{"compound": "Bi2SeS2", "space_group": "Pnma", "method": "DFT-HSE06", "calculated electronic band gap [eV]": 1.6}
{"compound": "BaCdGa3", "space_group": "I-4m2, No. 119", "method": "DFT-r2SCAN", "ωp,mid/ωp,max (principal values)": 1, "solar absorptivity of a planar surface [%]": 41, "visible light transmittance of a film 10 nm thick [%]": 18, "LSPR quality factor −ε′/ε″ (λ = 633 nm)": 0.00, "R(633 nm) [%]": 58, "reflectance difference between polarizations at 633 nm [points]": 3}
{"compound": "CaCu3O4", "space_group": "Pm-3n, No. 223", "method": "r2SCAN+U", "crystal density [g cm⁻³]": 5.71, "E_compound − E_competing phases [meV atom⁻¹]": -10}
{"compound": "BCo2Fe", "space_group": "Pnma, No. 62", "system": "(121) facet", "method": "DFT-r2SCAN", "surface energy γ [J m-2]": 2.7}
{"compound": "In5IrSr", "space_group": "P4/mmm, No. 123", "method": "DFT-r2SCAN", "mean atomic volume [A^3/atom]": 24}
{"compound": "CdInPS", "space_group": "R3m, No. 160", "method": "perturbation theory (r2SCAN)", "high-frequency dielectric constant ε∞ used in the AMSET calculation": 7.4}
{"compound": "CaLaP2Pt2", "space_group": "P-6m2, No. 187", "method": "DFT-r2SCAN", "calculated electronic band gap [eV]": 0.0}
{"compound": "chalcopyrite As2BeSi", "method": "TASK", "calculated Eg^dir − Eg (TASK) [eV]": 0.03}
{"compound": "Au4Cs12Rb3", "space_group": "Im-3m, No. 229", "method": "DFT-r2SCAN", "formation energy from the elements [eV per atom]": -0.1}
{"compound": "ZnGeAsP", "space_group": "I212121", "method": "ensemble Monte Carlo (on r2SCAN's valleys corrected by HSE06)", "electron vd (100 kV/cm) [10⁷ cm/s]": 0.70}
{"compound": "Na3BP2", "space_group": "P21/c", "method": "DFT-r2SCAN", "bulk modulus B [GPa]": 26}
{"compound": "N3PSi", "space_group": "Cc, No. 9", "method": "DFT-r2SCAN", "crystal density [g cm⁻³]": 2.99, "E_compound − E_competing phases [meV atom⁻¹]": 8, "cohesive energy per atom [eV per atom]": 5.30}
{"compound": "scheelite NaO4Re", "method": "Boltzmann equation in r2SCAN", "off-diagonal fraction κOD/κL at 300 K (BTE, r2SCAN) [%]": 26.62, "κL,max/κL,min at 300 K (r2SCAN, BTE)": 1.09, "lattice thermal conductivity along the least conductive direction at 300 K (BTE, r2SCAN) [W/(m K)]": 0.85, "average phonon linewidth-to-frequency ratio at 300 K from the Boltzmann transport equation with r2SCAN [%]": 6.90, "directionally averaged lattice contribution to the thermal conductivity at 300 K (DFT, r2SCAN) [W/(m K)]": 0.903}
{"compound": "AgO6TaW", "space_group": "Ima2, No. 46", "method": "r2SCAN+rVV10", "crystal density [g cm⁻³]": 6.86, "E_compound − E_competing phases [meV atom⁻¹]": 63, "cohesive energy per atom [eV per atom]": 6.35}
{"compound": "C2CoN2S2", "space_group": "C2/m, No. 12", "method": "DFT-r2SCAN", "bulk modulus B [GPa]": 20}
{"compound": "NbO6RuSr2", "space_group": "I4/m, No. 87", "method": "DFT-r2SCAN", "max. atomic moment [μB]": 0.63, "μ0M [T]": 0.09, "magnitude of the spin polarisation P at the Fermi energy [%]": 100, "E(lowest non-FM order) − E(FM) [meV per magnetic atom]": 39}
{"compound": "Cu3Tb7Te12", "space_group": "P1, No. 1", "method": "DFT-r2SCAN", "maximum directional lattice thermal conductivity at 300 K from the Boltzmann transport equation with r2SCAN [W/(m K)]": 1.58}
{"compound": "NaO6SbSrZr", "space_group": "F-43m, No. 216", "method": "DFT-HSE06", "calculated Eg^dir [eV]": 5.48}
{"compound": "O7Si2V2", "space_group": "Fd-3m, No. 227", "method": "r2SCAN+rVV10", "bulk modulus B [GPa]": 288}
{"compound": "As2BiS4", "space_group": "P1, No. 1", "method": "r2SCAN+rVV10", "shear modulus μ [GPa]": 12, "E [GPa]": 31}
{"compound": "Se4Sn3Sr", "space_group": "Pm, No. 6", "method": "HSEsol", "magnetic moment per atom [μ_B/atom]": 0.0}
{"compound": "Ag3Sc4Zn", "space_group": "P4/mmm, No. 123", "method": "DFT-PBEsol", "formation energy from the elements [eV per atom]": -0.3}
{"compound": "InS6Sc3", "space_group": "C2/c, No. 15", "system": "temperature: 600, bands: hse06, carriers: holes, doping: 19", "method": "strained cells' levels (r2SCAN, without spin-orbit coupling)", "hole deformation potential Ξh [eV]": 1.2}
{"compound": "BaGe2Li2Mg2", "space_group": "R-3m, No. 166", "system": "(10-11) facet", "method": "r2SCAN+rVV10", "valence band maximum below the vacuum level [eV]": 2.6}
{"compound": "In2P4SnZn", "space_group": "I-42m, No. 121", "system": "(102) facet", "method": "DFT-r2SCAN", "surface energy γ [J m-2]": 0.8}
{"compound": "BBe3Co4", "space_group": "P4/mmm, No. 123", "method": "DFT-r2SCAN", "ωp,mid/ωp,max (principal values)": 1, "solar absorptivity of a planar surface [%]": 38, "visible light transmittance of a film 200 nm thick [%]": 0.00, "LSPR quality factor −ε′/ε″ (λ = 555 nm)": 0.03, "R(555 nm) [%]": 52, "reflectance difference between polarizations at 555 nm [points]": 0}
{"compound": "LuAG (Al5Lu3O12)", "method": "DFT-r2SCAN", "bulk modulus B [GPa]": 194, "expt.": "bulk modulus 189 GPa (single crystal, from single-crystal elastic constants)"}
{"compound": "karrooite (MgO5Ti2)", "method": "DFT-r2SCAN", "high-frequency dielectric constant ε∞ (r2SCAN)": 4.67}
{"compound": "O6Rh2Te", "space_group": "Pnnm, No. 58", "system": "temperature: 300", "method": "Boltzmann equation in the hybrid HSE06", "average κL at 300 K (HSE06, BTE) [W/(m K)]": 31.89, "lattice thermal conductivity along the least conductive direction at 300 K (BTE, HSE06) [W/(m K)]": 25.38, "HSE06 Boltzmann-transport lattice thermal conductivity anisotropy (highest/lowest direction) at 300 K": 1.64, "mean relative phonon linewidth at 300 K (BTE, HSE06) [%]": 0.60, "fractional contribution of the wave-like channel to κph at T = 300 K (BTE, HSE06 force constants) [%]": 2.00}
{"compound": "N4Ta2Tm", "space_group": "Cmcm, No. 63", "system": "(023) facet", "method": "DFT-r2SCAN", "electron work function [eV]": 4.1}
{"compound": "Cu2MnSiS4", "space_group": "I-4", "system": "(110) surface", "method": "DFT-r2SCAN", "remark": "may be polar", "surface energy γ [J m-2]": 0.7}
{"compound": "double perovskite Ba2MnMoO6", "method": "DFT-r2SCAN", "formation energy from the elements [eV per atom]": -2.7}